First-principles data

[LDA] bismuth tantalum telluride BiTaTe4 [C2/m, #12]: electronic DOS in a window of about ±0.2 eV centered on the Fermi energy = 0.458 states/eV per atom
[GGA-PBEsol] Ti2MnIr2NiAl2 [P-4m2, #115]: electronic DOS in a window of about ±0.2 eV centered on the Fermi energy = 0.430 states/eV per atom, arithmetic mean of the Voigt and Reuss shear moduli = 98.60 GPa, polycrystalline Young's modulus (Hill) = 257.5 GPa, stiffness matrix element C11 = 370.5 GPa, stiffness matrix element C12 = 115.2 GPa, stiffness matrix element C13 = 179.1 GPa
[LDA] PbHgSe2 [Amm2], at 4 GPa: electronic DOS in a window of about ±0.2 eV centered on the Fermi energy = 0.312 states/eV per atom, ⟨vF⟩ = 4.655 10⁵ m/s
[SCAN] Sc5PSe4 [I4/m, #87], at 8 GPa: electronic DOS in a window of about ±0.2 eV centered on the Fermi energy = 0.450 states/eV per atom
[r²SCAN] TaPd7 [I4/mmm], +3% biaxial strain in the (110) plane, other dimensions held: electronic DOS in a window of about ±0.2 eV centered on the Fermi energy = 0.427 states/eV per atom, average of the two in-plane principal stresses (tension taken as positive) = 11.25 GPa
[HSE] titanium vanadium oxide TiVO3 [Pm-3m, #221] (remark: not the ground state): electronic DOS in a window of about ±0.2 eV centered on the Fermi energy = 0.166 states/eV per atom, spin polarization near the Fermi level = 99.98 %, maximum local spin moment = 1.685 Bohr magnetons
[SG4] yttrium ruthenium tin germanide Y3RuSn3Ge2 [P-62m, #189]: electronic DOS in a window of about ±0.2 eV centered on the Fermi energy = 0.552 states/eV per atom
[r²SCAN+D3(BJ)] SnGePb4 [Cm], at 4 GPa: electronic DOS in a window of about ±0.2 eV centered on the Fermi energy = 0.160 states/eV per atom
[revTPSS] Sn2Si2CGe3 [Cmm2, #35]: electronic DOS in a window of about ±0.2 eV centered on the Fermi energy = 0.162 states/eV per atom
[r²SCAN] titanium selenide Ti3Se [Cmcm, #63]: electronic DOS in a window of about ±0.2 eV centered on the Fermi energy = 0.705 states/eV per atom, arithmetic mean of the Voigt and Reuss shear moduli = 67.88 GPa, polycrystalline Young's modulus (Hill) = 174.5 GPa, isotropic Poisson ratio (VRH) = 0.285, speed of sound (longitudinal, polycrystalline) = 6.309 km s⁻¹, polycrystalline transverse sound velocity = 3.459 km s⁻¹
[WC] KBiN2 [Fd-3m]: electronic DOS in a window of about ±0.2 eV centered on the Fermi energy = 0.881 states/eV per atom
[GGA-PBEsol] Ga2Al2N3P [R3m, #160], -0.5% (0001) biaxial strain: electronic DOS in a window of about ±0.2 eV centered on the Fermi energy = 0.127 states/eV per atom, strain energy = 0.493 meV/atom, average of the two in-plane principal stresses (tension taken as positive) = -1.095 GPa
[r²SCAN+D3(BJ)] TiRe2S4Se2 [P3m1, #156], at 4 GPa: electronic DOS in a window of about ±0.2 eV centered on the Fermi energy = 0.610 states/eV per atom
[LDA (VWN)] VTaCSe2 [P3m1, #156]: electronic DOS in a window of about ±0.2 eV centered on the Fermi energy = 0.233 states/eV per atom
[WC] hafnium gallium carbide Hf2GaC [R3m, #160] (remark: doubtful: the average over energy may be far from the value at the Fermi level itself, and can even change the other way): electronic DOS in a window of about ±0.2 eV centered on the Fermi energy = 0.276 states/eV per atom
[GGA-PBEsol] tin antimonide SnSb3 [R-3m, #166], under uniaxial strain of +2% in the [11-20] direction, other dimensions fixed: electronic DOS in a window of about ±0.2 eV centered on the Fermi energy = 0.386 states/eV per atom, strain energy = 2.993 meV/atom, tension-positive uniaxial stress = 1.629 GPa
[GGA-PBEsol] Fe-Pd-Ni compound FePd3Ni4 [Immm, #71]: electronic DOS in a window of about ±0.2 eV centered on the Fermi energy = 1.199 states/eV per atom, spin polarization near the Fermi level = -72.61 %, maximum local spin moment = 3.089 Bohr magnetons
[rSCAN] aluminum nickel oxide AlNiO3 [R3c, #161], lattice fixed to that of TiNiO3: electronic DOS in a window of about ±0.2 eV centered on the Fermi energy = 0.214 states/eV per atom, spin polarization near the Fermi level = 100 %, maximum local spin moment = 1.009 Bohr magnetons
[GGA-PBEsol] molybdenum chromium aluminum carbide MoCr3Al2C2 [P3m1, #156], +0.5% (10-10) biaxial strain: electronic DOS in a window of about ±0.2 eV centered on the Fermi energy = 0.765 states/eV per atom, strain energy = 0.796 meV/atom, average of the two in-plane principal stresses (tension taken as positive) = 2.139 GPa
[mBEEF] antiperovskite Sc3InN [Pm-3m], +1% uniaxial strain along [001]: electronic DOS in a window of about ±0.2 eV centered on the Fermi energy = 0.501 states/eV per atom, strain energy = 0.900 meV/atom, tension-positive uniaxial stress = 1.963 GPa
[GGA-PBEsol] tin titanium hydride SnTiH6 [Fm-3m, #225]: electronic DOS in a window of about ±0.2 eV centered on the Fermi energy = 0.845 states/eV per atom, spin polarization near the Fermi level = 89.74 %, maximum local spin moment = 1.137 Bohr magnetons
[GGA-PBEsol] PbSiP2 [P3m1, #156], lattice fixed to that of PbSiAs2: electronic DOS in a window of about ±0.2 eV centered on the Fermi energy = 0.585 states/eV per atom, ⟨vF⟩ = 4.572 10⁵ m/s
[BLYP+SOC] AlB2-type CrB2 [P6/mmm, #191], (0001) biaxial strain, ε∥ = +2%, ε⊥ = 0: electronic DOS in a window of about ±0.2 eV centered on the Fermi energy = 0.942 states/eV per atom, maximum local spin moment = 1.265 Bohr magnetons, magnitude of the largest atomic orbital magnetic moment = 0.025 Bohr magnetons [observed: CrB2 (P6/mmm): ordered moment = 0.5 μB (for Cr, in a cycloidal order, by neutron scattering, on a very thin sample)]
[HSE] Ta-Co-Ni compound TaCoNi [Cmcm, #63]: electronic DOS in a window of about ±0.2 eV centered on the Fermi energy = 0.422 states/eV per atom, arithmetic mean of the Voigt and Reuss shear moduli = 98.46 GPa, polycrystalline Young's modulus (Hill) = 261.4 GPa, isotropic Poisson ratio (VRH) = 0.327, speed of sound (longitudinal, polycrystalline) = 5.417 km s⁻¹, polycrystalline transverse sound velocity = 2.745 km s⁻¹
[LDA] Cr-Pd-Ag compound CrPd2Ag [P4/mmm, #123], at 16 GPa: electronic DOS in a window of about ±0.2 eV centered on the Fermi energy = 0.760 states/eV per atom, ⟨vF⟩ = 3.033 10⁵ m/s, spin polarization near the Fermi level = 82.73 %, maximum local spin moment = 3.109 Bohr magnetons
[LDA] zirconium nitride Zr6N [P-31m, #162], +1% [11-20] uniaxial strain: electronic DOS in a window of about ±0.2 eV centered on the Fermi energy = 0.938 states/eV per atom
[GGA-PBEsol] Y3In4Al2 [C2/m] (remark: doubtful): electronic DOS in a window of about ±0.2 eV centered on the Fermi energy = 0.375 states/eV per atom
[r²SCAN+D3(BJ)] Pt-Sn compound PtSn4 [Ccce, #68], [010], [001] shear strain component = +2.25%: electronic DOS in a window of about ±0.2 eV centered on the Fermi energy = 0.275 states/eV per atom, strain energy = 1.084 meV/atom, shear stress = 0.592 GPa
[LDA] MnAl6Si2 [P-62m]: electronic DOS in a window of about ±0.2 eV centered on the Fermi energy = 0.327 states/eV per atom
[SCAN] MnCu5P [P4/mmm]: electronic DOS in a window of about ±0.2 eV centered on the Fermi energy = 0.378 states/eV per atom, spin polarization near the Fermi level = -8.97 %, maximum local spin moment = 3.988 Bohr magnetons
[HSE12s] Mn-Ir-Al compound MnIr2Al4 [R-3m, #166]: electronic DOS in a window of about ±0.2 eV centered on the Fermi energy = 0.235 states/eV per atom, spin polarization near the Fermi level = -35.55 %, maximum local spin moment = 4.245 Bohr magnetons
[r²SCAN] vanadium iridium silicide V5IrSi2 [P-4m2, #115]: electronic DOS in a window of about ±0.2 eV centered on the Fermi energy = 0.625 states/eV per atom